First-principles data

Task: estimate the DFT (PBEsol) result for In4Sb3Se in Pmm2.
Answer: density of states within about 0.2 eV of the Fermi level 0.455 states/eV per atom

Task: estimate the r2SCAN+SOC result for TaW2Ag in Fm-3m.
Answer: density of states within about 0.2 eV of the Fermi level 0.942 states/eV per atom

Q: What does OFR2 give for L12 Pt3Ag in Pm-3m (remark: doubtful)?
A: The density of states within about 0.2 eV of the Fermi level is 0.914 states/eV per atom.

Q: What does HISS give for Ru6PtNi2 in P-3m1 (on the lattice of Fe6PtNi2) (remark: doubtful: it relaxed to a cell whose proportions differ from the given one's by over 8%)?
A: The density of states within about 0.2 eV of the Fermi level is 0.813 states/eV per atom.

Task: estimate the HSE06 hybrid DFT result for NdCu2GeP in I4mm.
Answer: density of states within about 0.2 eV of the Fermi level 0.302 states/eV per atom, spin polarisation near the Fermi level 15.37 % and largest spin moment on one atom 3.052 μB

Q: What does DFT (PBEsol) give for FeB in Cmcm (+1.5% uniaxial strain along [010])?
A: The density of states within about 0.2 eV of the Fermi level is 0.807 states/eV per atom, the mean Fermi velocity is 2.569 10⁵ m/s, the spin polarisation near the Fermi level is -49.75 %, the largest spin moment on one atom is 1.237 μB, the magnetocrystalline anisotropy (positive for an easy axis) is 0.027 meV/atom and the magnetocrystalline anisotropy per volume (positive for an easy axis) is 0.561 MJ/m³.
In the lab, unstrained FeB (Pnma) shows an ordered moment of 1.1 μB (for Fe, 4 K, magnetisation) and a magnetic anisotropy constant of 0.4 MJ/m³ (an effective constant for the orthorhombic crystal, at room temperature).

Q: What does DFT (PBEsol) give for tungsten digermanide in I4/mmm (+2.4% biaxial strain in the (110) plane)?
A: The density of states within about 0.2 eV of the Fermi level is 0.327 states/eV per atom, the mean Fermi velocity is 4.672 10⁵ m/s, the energy relative to the unstrained cell is 23.26 meV/atom and the mean in-plane stress, positive in tension is 9.858 GPa.

Q: What does r2SCAN meta-GGA give for IrPd2NiSi4 in Pm?
A: The density of states within about 0.2 eV of the Fermi level is 0.228 states/eV per atom.

Task: estimate the DFT (PBEsol) result for silver in Fm-3m (+1.5% biaxial strain in the (111) plane, other dimensions held).
Answer: density of states within about 0.2 eV of the Fermi level 0.268 states/eV per atom, mean Fermi velocity 14.07 10⁵ m/s, energy relative to the unstrained cell 5.835 meV/atom and mean in-plane stress, positive in tension 3.662 GPa

Task: estimate the WC result for LaY2RhPd2Sn3 in Amm2.
Answer: density of states within about 0.2 eV of the Fermi level 0.529 states/eV per atom

Q: What does DFT-LDA give for ScIr2Al in Fm-3m?
A: The density of states within about 0.2 eV of the Fermi level is 0.064 states/eV per atom, the shear modulus (Hill average) is 120.1 GPa, the Young's modulus (Hill average) is 305.9 GPa, the elastic constant C11 is 369.5 GPa, the elastic constant C12 is 153.6 GPa and the elastic constant C44 is 128.9 GPa.

Task: estimate the rMGGAC result for RePt6Zn in P4/mmm.
Answer: density of states within about 0.2 eV of the Fermi level 0.701 states/eV per atom